| formula | symmetry | theory | average volume per atom [Å³ per atom] | experiment |
|---|---|---|---|---|
| BaGa2Ge2 | I4/mmm | PBE | 24 | - |
| Tm2Ir3Al | P63/mmc | r2SCAN | 17 | - |
| Tl2BiF5 | Fmm2 | vdW-DF-cx | 20 | - |
| NbSCl | R3m | r2SCAN+D4 | 20 | - |
| SrGa2Br5Cl | P212121 | r2SCAN+rVV10 | 29 | - |
| sodium orthogermanate (Na4GeO4) | P-1 | r2SCAN | 13 | - |
| Zr2Nb5Zn | P4/mmm | r2SCAN | 19 | - |
| Y4Ni2RuI2 | P-3m1 | r2SCAN+rVV10 | 25 | - |
| Na2PbSe2 | P-3m1 | r2SCAN+rVV10 | 27 | - |
| SrAg2Si2 | I4/mmm | r2SCAN | 20 | volume = 20.11 Å³/atom (diffraction) |
| SnBrF | Pnma | r2SCAN+rVV10 | 23 | - |
| YCuTe2 | P3m1 | HSE06+D3 | 27 | - |